First-principles data

With r2SCAN, we obtain for NiTi3O (Cmcm) a bulk modulus of 188 GPa.

With r2SCAN+rVV10, we obtain for ordered Cd0.5Zn0.5Te0.5S0.5 (R3m) a bulk modulus of 57 GPa.

Calculations on Sr6ZrO8 (Fm-3m) with r2SCAN yield a bulk modulus of 93 GPa.

Calculations on CuMoTi2 (P4/mmm) with r2SCAN yield a bulk modulus of 152 GPa.

With r2SCAN+U, we obtain for Sr2CuO3 (Immm) a bulk modulus of 108 GPa.

With r2SCAN+rVV10, we obtain for PtCaSb (Pnma) a bulk modulus of 95 GPa.

With r2SCAN, we obtain for PdMgCa (Pnma) a bulk modulus of 55 GPa.

Calculations on C15 Ni2Ca with r2SCAN yield a bulk modulus of 101 GPa.

With r2SCAN+rVV10, we obtain for ordered Hg0.4Cd0.4Zn0.2Se (I-4m2) a bulk modulus of 55 GPa.

Calculations on Mo3BaO10 (P21/c) with r2SCAN yield a bulk modulus of 51 GPa.

With r2SCAN+rVV10, we obtain for wurtzite GaP (P63mc) a bulk modulus of 90 GPa. Experiment gives GaP (F-43m) a bulk modulus of 88.7 GPa.

Calculations on RhMoTi3 (I4mm) with r2SCAN yield a bulk modulus of 166 GPa.

Calculations on Ga4In2O9 (P-1) with r2SCAN yield a bulk modulus of 160 GPa.

With r2SCAN+rVV10, we obtain for CoC2PO4NH6 (P-1) a bulk modulus of 34 GPa.

Calculations on Pt2Te (P63/mmc) with r2SCAN yield a bulk modulus of 162 GPa.

Calculations on MnAs2O6 (P-31m) with r2SCAN+U yield a bulk modulus of 153 GPa.

With r2SCAN+U+rVV10, we obtain for CuGd3O6 (R-3) a bulk modulus of 132 GPa.

Calculations on MnCaSe2 (P3m1) with r2SCAN+rVV10 yield a bulk modulus of 48 GPa.

With r2SCAN, we obtain for zinc-blende MgSe (F-43m) a bulk modulus of 50 GPa. When MgSe (Fm-3m) is measured, the bulk modulus is 62.8 GPa (powder, energy-dispersive X-ray diffraction under pressure).

With r2SCAN+U+rVV10, we obtain for VYO3 (Pnma) a bulk modulus of 202 GPa.

With r2SCAN, we obtain for SiN2 (Pa-3) a bulk modulus of 351 GPa. Measurements on it find a bulk modulus of 354 GPa.

With r2SCAN+rVV10, we obtain for LiHC2O2 (P21/c) a bulk modulus of 22 GPa.

Calculations on Cd8AgMg2 (P4/mmm) with r2SCAN yield a bulk modulus of 55 GPa.

Calculations on K3AlF6 (Fm-3m) with r2SCAN+rVV10 yield a bulk modulus of 50 GPa.

Calculations on La3InO6 (Cmc21) with r2SCAN yield a bulk modulus of 119 GPa.

With r2SCAN+U, we obtain for CuMn2O6 (P-31m) a bulk modulus of 165 GPa.

With r2SCAN+rVV10, we obtain for Cd2ZnSe3 (Imm2) a bulk modulus of 58 GPa.

With r2SCAN, we obtain for ScRuSi (P-62m) a bulk modulus of 170 GPa.

Calculations on Rh2CoMn3As3 (Amm2) with r2SCAN yield a bulk modulus of 124 GPa.

With r2SCAN+rVV10, we obtain for ordered Sr0.8Ca0.2Cl2 (I4/m) a bulk modulus of 41 GPa.

Calculations on Ga4Co2Mn (R-3m) with r2SCAN yield a bulk modulus of 143 GPa.

Calculations on MnCrB3 (Cmcm) with r2SCAN yield a bulk modulus of 233 GPa.